r2SCAN gives a (010)-oriented film of Ge3O4 (~12 Å thick, outermost O replaced by Se) an electronic density of states near the Fermi level (within about 0.2 eV) of 0.064 states/eV per atom. MACE-MPA-0 (machine-learned potential) gives a (100)-oriented orthorhombic Sr2HgAsSb surface [Cmc21] (film 9.2 angstroms in thickness) a specific surface energy of 0.6 J m-2. PBEsol predicts that the (100) surface of BaAgGa3 [I4mm] (9.0 Å film) (remark: doubtful) has an electronic density of states near the Fermi level (within about 0.2 eV) of 0.627 states/eV per atom. r2SCAN predicts that a (100)-oriented film of LaAu3Al3 (ca. 9 Å thick, in the ordered crystal's own setting) has an electronic density of states near the Fermi level (within about 0.2 eV) of 0.439 states/eV per atom. r2SCAN gives Mg incorporated on the In sublattice (Mg_In) (site 3 of 3) in triclinic In3Ga5P2As6 [P1] (1/6 substitution) a computed widest band gap in the vicinity of the Fermi level of 0.492 eV and a computed energy gap between occupied and unoccupied states of 0.000 eV. MACE-MPA-0 (machine-learned potential) gives a neutral B interstitial in Sc5Ir6Sn [C2/m] (24-atom cell, from the pure elements) an E_f of 1.5 eV. HSE06 predicts that a (110)-oriented tetragonal Ba2IrAuGe surface [P4/nmm] (film 4.3 angstroms in thickness) has a computed bandgap energy of 0.0 eV. rev-vdW-DF2 predicts that Mo incorporated on the W sublattice (Mo_W) (site 3 of 3) in orthorhombic W3ReSe8 [Pmm2] (1/6 substitution) has a ΔE_sub of -0.4 eV. r2SCAN gives a neutral Zn-site vacancy (V_Zn) (site 7 of 7) in monoclinic HgZn7SeTe7 [Pm] (32-atom simulation cell) an average outward relaxation of the first-neighbor shell around the defect of -0.145 Å and a maximum host-atom displacement Δr_max of 0.304 Å. PBEsol+SOC predicts that BaPd6Ge4 [P-6m2] has an electronic density of states near the Fermi level (within about 0.4 eV) of 0.444 states/eV per atom. HSEsol gives a (110)-oriented tetragonal MnFe2CoNi2 surface [P4mm] (film 3.5 angstroms in thickness) a total magnetic moment per atom of 2.4 Bohr magnetons per atom. BEEF-vdW gives monoclinic Cu2Zn3HgB2Se8 [C2] an electron effective mass m* of 0.10 mₑ. LAK gives monoclinic Tl3SeF [P21/m] (remark: doubtful: it includes the strain energy of another functional's geometry) a heat of formation of -1.1 eV/atom. HSE06 predicts that a (001)-oriented film of LaSn (film thickness ~13 Å) has an electron work function of 3.2 eV. r²SCAN+D3(BJ)-ATM gives a neutral Cu interstitial in CdZn6S7 [C2] (28-atom cell, from the pure elements) (remark: doubtful: it includes the strain energy of another functional's geometry) an E_f of 3.1 eV. MACE-MPA-0 (machine-learned potential) predicts that a neutral Fe-on-Zr antisite defect (Fe_Zr) in cubic ZrFe [Pm-3m] (in the zirconium-rich limit, using a cell of 32 atoms) has an E_f of 1.6 eV. r2SCAN predicts that a (100)-oriented tetragonal WCo2Pt surface [I-4m2] (film 5.5 angstroms in thickness) has a specific surface energy of 2.9 J m-2. r2SCAN predicts that monoclinic Sr4Pd3AuZn4 [Pm] has a mean atomic volume of 23 A^3/atom. EAM (force field) predicts that monoclinic TaPt3Ni [C2/c] has a Hill-averaged shear modulus GH of 52.88 GPa, an E_Hill of 147.0 GPa, a Poisson's ratio (Voigt–Reuss–Hill average) of 0.390, an aggregate compressional wave velocity VP of 3.953 km s⁻¹, a shear sound speed (polycrystalline) of 1.681 km s⁻¹ and a Debye temperature (elastic) of 231.3 K. r²SCAN+D3(BJ)-ATM predicts that a 2D form of monoclinic PdNb2S4Se2 [C2/m] (2-layer-thick film) has an electronic density of states near the Fermi level (within about 0.2 eV) of 0.166 states/eV per atom. r²SCAN+rVV10 gives cubic MgZrCo2 [Fm-3m] a mean atomic volume of 14 A^3/atom. PBE0 predicts that S incorporated on the O sublattice (S_O) (site 2 of 5) in monoclinic lutetium oxide (1/18 substitution) has a computed widest band gap in the vicinity of the Fermi level of 5.551 eV and a computed energy gap between occupied and unoccupied states of 5.551 eV. Measurements on undoped Lu2O3 (Ia-3) find a band gap of 5.79 eV (optical spectra). LAK predicts that monoclinic Y4Se3STe2 [C2] (remark: doubtful: it includes the strain energy of another functional's geometry) has a ΔH_mix relative to Y2Se2Te (Immm) and Y2S2Te (Immm) of 4.591 meV per atom. PET-OMat-S (machine-learned potential) gives trigonal ZrTi3C2S2 [P3m1] a bulk elastic modulus of 174 GPa.